Computed values

According to rev-vdW-DF2, CdI2-type FeBr<sub>2</sub> (P-3m1) (uniaxially strained by +0.5% along [11-20]) has a magnetic moment per atom of 1.3 Bohr magnetons per atom. When unstrained FeBr2 (P-3m1) is measured, the saturation moment per atom is 1.416 μB (in a saturating field, 4.2 K, magnetization above the metamagnetic transition at 3.15 T). According to PBEsol, MnP-type PdGe has an atomic volume of 16 A^3/atom. Experiment gives PdGe (Pnma) a volume of 15.75 Å³/atom (diffraction).